Computed values

We ran r²SCAN on rhombohedral NiGaSi (R-3m) and found that its magnetic moment is 0.0 μB/atom.
We ran r²SCAN on CaAcRu2Ge2 (Pmma) (no spin) and found that its mass per unit volume is 7.56 g/cm³, its cohesive energy per atom is 4.94 eV per atom and its electronic density of states at the Fermi level N(EF) is 0.507 per eV per atom.
When the (111) facet of cubic CaPt12Zn3 (Im-3m) is calculated with r²SCAN, the work function is 4.8 eV.
When rhombohedral ordered MgTe0.8Se0.2 (R3m) (elements: metals) is calculated with HSE06+D3, the minimum anti-site pair energy is 6.11 eV.
When MgCo10Zn4Si5 (I4/m) is calculated with r²SCAN, the B0 is 203 GPa.
We ran r²SCAN on monoclinic Ti10O9 (C2/m) (remark: the magnetic order is undecided) and found that its magnetic moment is 0.0 μB/atom.
When tetragonal ordered Ba0.2Sr0.8Te (I4/mmm) is calculated with r2SCAN+rVV10, the mean atomic volume is 38 Å³ per atom.
When trigonal Ca5ZnFe6Te6O36 (P3) is calculated with r2SCAN+U, the mass per unit volume is 4.83 g/cm³ and the energy relative to the most stable decomposition products is 67 meV per atom.
When the (001) facet of monoclinic ZnHPTeO6 (P2_1) is calculated with r2SCAN+D4, the VBM depth below vacuum is 6.5 eV.
When orthorhombic LiZn6AlO8 (Pmn2_1) is calculated with HSE06, the calculated energy gap is 3.2 eV.
When the (100) facet of orthorhombic KCuSnTe2 (Pnma) is calculated with r²SCAN, the surface energy γ is 0.2 J/m2.
We ran GW (G0W0@r2SCAN) on orthorhombic Ba2BiInS5 (Cmc2_1) (start: r²SCAN) and found that its calculated energy gap is 2.6 eV. In the lab, it shows a band gap of 1.55 eV (UV-vis-NIR optical absorption).
We ran r²SCAN on chalcopyrite BeSiN2 and found that its mass per unit volume is 3.24 g/cm³, its energy relative to the most stable decomposition products is -143 meV per atom and its cohesive energy per atom is 5.90 eV per atom. In experiments on BeSiN2 (wurtzite, P63mc), the density is 3.24 g/cm³ (X-ray density).
We ran HSE06 on orthorhombic NaAgAl2F8 (Amm2) and found that its calculated energy gap is 4.9 eV.
When tetragonal CaH2 (P4_2/mnm) is calculated with HSE06, the magnetic moment is 0.0 μB/atom.
We ran r²SCAN on the (10-17) facet of rhombohedral Cu4Si4As4SeS3 (R3m) (remark: perhaps lowered by a distortion) and found that its surface energy γ is 0.6 J/m2.